Simulation summary

Ti2Fe3Co2 (space group Cm) was studied in PBEsol (remark: doubtful), where its cell volume per atom equals 11.9 Å³/atom. Within r2SCAN, trirutile NiTa2O6 is found to have a ρ of 8.421 g/cm3, a mean distance to the closest neighbouring atom of 1.990 Å, a cell parameter a of 4.731 Å, a cell parameter along the c axis of 9.103 Å and an average distance from the Ni site to its 6 nearest neighbors of 2.076 Å. As measured, it has a = 4.716, c = 9.116 Å (50 K, neutron powder diffraction). Within MACE-MPA-0 (machine-learned potential), Cr3Co7 (space group C2/m) is found to have a ΔEf of 0.06 eV/atom. ScCo2Sn (space group Pm-3m) was studied in r2SCAN (remark: doubtful), where its bulk elastic modulus equals 124 GPa. Within r²SCAN+D3(BJ), VOBr2 (space group Immm) (ferromagnetic (001) planes stacked antiferromagnetically) is found to have a ρ of 4.510 g/cm3 and a mean distance to the closest neighbouring atom of 2.168 Å. KRhSe2 (space group R-3m) was studied in HSE06 (remark: doubtful), where its directionally averaged hole effective mass (harmonic mean) equals 1.440 m_e. MgCd3Zn2S6 (space group P3m1) (-2% biaxial strain in the (11-20) plane) was studied in HSE06, where its ε⊥ (normal to the (11-20) plane) equals 2.195 %. W5Mo7 (space group P2/m) was studied in r2SCAN, where its shortest Mo nearest-neighbour distance equals 2.733 Å and its first-shell Mo bond distance (max.) equals 2.743 Å.